| Crystal | Symmetry | Case | Theory | Remark | Cell volume per atom [Å³ per atom] | expt. |
|---|---|---|---|---|---|---|
| Zn₂Sn₂PAs₃ | C2 | - | DFT-PBEsol | - | 24.3 | - |
| Hf2ZrCN2 | P3m1 | -1.5% uniaxial strain along [11-20] | DFT-HSE06 | - | 11.9 | - |
| BaSrLuAsO₆ | F-43m | - | mBEEF | - | 13.2 | - |
| Ca₂CdO₃ | Immm | - | MACE-MPA-0 (machine-learned potential) | - | 14.9 | - |
| ZrGaZn2 | I4/mmm | - | DFT-PBEsol | - | 16.5 | - |
| chalcopyrite silver thioaluminate | - | - | rMS-RPBEl | - | 21.7 | volume = 20.80 Å³/atom (diffraction) |
| Ta₃W₂Nb | Cmm2 | - | DFT-PBEsol | - | 16.9 | - |
| Cr₂In | I4/mmm | - | DFT-PBEsol | - | 14.1 | - |
| K₂ThCu₂S₄ | C2/m | under 6 GPa pressure | DFT-r2SCAN | - | 20.8 | - |
| indium(II) bromide | C2/m | - | rVV10 | - | 36.1 | - |
| Ba₂Au | I4/mmm | - | HISS | - | 43.0 | - |
| Re₅Ga | Cmmm | - | rev-vdW-DF2 | - | 14.8 | - |
| Cd₄ZnS₃Te₂ | R3m | - | DFT-r2SCAN | - | 27.8 | - |
| CdGa₄Bi₄Te | R3m | (11-20) biaxial strain, ε = +3% | DFT-PBEsol | - | 33.4 | - |
| In4Sn4Bi3Sb | P-43m | - | DFT-r2SCAN | - | 33.4 | - |
| BaZrSb2O8 | P-3m1 | - | DFT (LDA) | - | 17.3 | - |
| K₂SCl₄ | I4/mmm | - | LAK | - | 28.3 | - |
| Cr₂Ta₂C₃ | C2/m | (010) biaxial strain, ε = +2% | SevenNet-l3i5 (machine-learned potential) | - | 11.2 | - |
| CSi7 | R3 | - | DFT (LDA) | doubtful: the cells may differ in a second way, such as a distortion that only some of them made, so their differences needn't come from the stated change | 14.9 | - |
| KRbTl₂O₂ | Cm | - | DFT-HSE06 | - | 25.2 | - |
| CuAu | P6/mmm | - | DFT-HSE06 | - | 16.8 | CuAu (P4/mmm): volume = 14.39 Å³/atom (diffraction) |
| ScInZnSe₃ | Cmcm | (010) biaxial strain, ε = -1% | r2SCANh | - | 24.6 | - |
| Pd₂InGaSn₂ | P-4m2 | - | DFT-r2SCAN | - | 21.1 | - |
| Ca₃Ag | Pm-3m | - | DFT-PBEsol | - | 30.6 | - |
| Fr2CuAgTiS4 | C222 | - | PET-MAD-S 1.6+D3(BJ) (machine-learned potential) | - | 27.1 | - |
| Nb₃TiRh₂ | P4mm | - | DFT-PBEsol | - | 16.0 | - |
| gallium mononitride | R3m | under 2.5 GPa pressure | DFT-HSE06 | - | 11.2 | GaN (P63mc) at ambient pressure: volume = 11.52 Å³/atom (diffraction) |
| In₃Ga₂Bi₂ | C2/m | - | DFT-PBEsol | - | 26.5 | - |
| FeCo₂AlC | P4/mmm | (100) biaxial strain, ε = +1% | DFT-PBEsol | - | 10.1 | - |
| ZrTaRu2 | Fm-3m | - | optB88-vdW | - | 16.7 | - |
| B20 manganese monogermanide | - | under 10 GPa pressure | DFT-r2SCAN | - | 12.7 | - |
| spinel nickel orthogermanate | - | under 4 GPa pressure | rigid-ion Morse (force field) | - | 9.9 | - |